Calculated properties

As measured, Ru2FeSn (Fm-3m) has a volume of 14.91 Å³/atom (diffraction).
Q: What does r2SCAN give for Ru2FeSn (Fm-3m, No. 225)?
A: The volume is 15 Å³/atom.